First-principles data

AM05 run on W2Mo2Si7Ge in I4mm, at 4.5 GPa finished: density of states within about 0.4 eV of the Fermi energy = 0.128 states/eV per atom
hybrid DFT (HSE06) run on Ba4AsBiO in I4mm, on the lattice of Ba4SbBiO finished: calculated VBM–CBM gap = 1.2 eV
DFT (PBEsol) run on Ta4Mo in C2/m (remark: without LO-TO splitting) finished: highest phonon wavenumber at q = 0 (without LO–TO splitting) = 192 1/cm
DD-RSH-CAM run on RbKI2O6 in Pm finished: calculated VBM–CBM gap = 4.5 eV
hybrid DFT (HSE06) run on Cu2InGaSe2S2 in Fmm2 finished: calculated minimum direct band gap = 1.109 eV [measured: Cu2InGaSe2S2 (alloy, I-42d): band gap = 1.56 eV (nanostructure, 295 K, optical absorption)]
mBEEF run on Ti3N in R-3c finished: density of states within about 0.2 eV of the Fermi energy = 0.729 states/eV per atom
PET-OMAD-S (machine-learned potential) run on BaTiAs2O8 in P-3m1 (remark: without LO-TO splitting) finished: highest phonon wavenumber at q = 0 (without LO–TO splitting) = 968 1/cm
MS0 run on MgLaNi2Bi2 in P-3m1 finished: atomic volume = 21 Å³/atom
hybrid DFT (HSE06) run on SrCaAu2Ga2 in P-3m1, -0.75% uniaxial strain along [1-100] finished: density of states within about 0.2 eV of the Fermi energy = 0.440 states/eV per atom, strain-induced change in total energy = 0.325 meV/atom, uniaxial stress (tension positive) = -0.633 GPa
optB88-vdW run on Pt4Se3S in I-42m finished: highest zone-center phonon frequency of the computed cell = 361.8 1/cm, energy relative to the composition-weighted average of PtS and PtSe in their P42/mmc forms = 16.61 meV/atom
PBE0 run on AlInP2 in Pmn21 finished: calculated VBM–CBM gap = 3.0 eV [measured: In0.5Al0.5P (zincblende random alloy, F-43m): smallest direct gap = 2.6 eV (film, low-temperature optical absorption)]
DFT (PBEsol) run on Si3C in Pmn21, -0.5% biaxial strain in the (100) plane (remark: doubtful) finished: ρ(300 K) = 89 μΩ cm
hybrid DFT (HSE06) run on K2MnI5Br in I4mm finished: magnetic moment = 0.3 μ_B/atom
DFT (PBEsol) run on Mg2Hg2Se3Te in P3m1, +2% biaxial strain in the (0001) plane finished: calculated VBM–CBM gap = 0.0 eV
MACE-MPA-0 (machine-learned potential) run on CuSc3N2S2 in P-4m2, on the lattice of CuIn3N2S2 finished: lowest q = 0 optical phonon frequency ν_opt (minus sign if imaginary) = 49.91 1/cm
rMS-RPBEl run on Ba2SrSc in F-43m finished: formation enthalpy = 0.3 eV atom⁻¹
DFT (r2SCAN) run on PbSc2GeO6 in R3 finished: atomic volume = 12 Å³/atom
DFT (PBEsol) run on K2Na2ThS4 in C2/m (remark: doubtful) finished: hole effective mass mh* harmonically averaged over directions = 3.196 mₑ
DFT (PBEsol) run on SnZn3Se3Te in P3m1 finished: calculated VBM–CBM gap = 0.3 eV
DFT (PBEsol) run on Co2PtNiAlSi in I212121 finished: ρ_calc = 8.915 g/cc, mean nearest-neighbour distance = 2.306 Å, lattice constant a = 5.385 Å, cell parameter along the b axis = 5.478 Å, length of lattice vector c = 10.78 Å, average distance from Si to its 8 nearest neighbors = 2.309 Å
hybrid DFT (HSE06) run on Hf3NbCN3 in Immm finished: density of states within about 0.2 eV of the Fermi energy = 0.238 states/eV per atom
r2SCAN+SOC run on TiV2Ga3 in Cmmm, -1.2% uniaxial strain along [010] finished: atomic volume = 14 Å³/atom
PET-OMAD-S (machine-learned potential) run on Cd3BeSeTe3 in Pmm2 finished: arithmetic mean of the Voigt and Reuss shear moduli = 16.88 GPa, VRH-averaged elastic modulus E = 45.16 GPa, Poisson's ratio νH in the Hill approximation = 0.338, vL (polycrystal) = 3.471 km/s, aggregate shear-wave velocity VS = 1.718 km/s, elastic Debye temperature θD = 186.2 K
BEEF-vdW run on CaLiLuIn in F-43m (remark: without LO-TO splitting) finished: highest phonon wavenumber at q = 0 (without LO–TO splitting) = 261 1/cm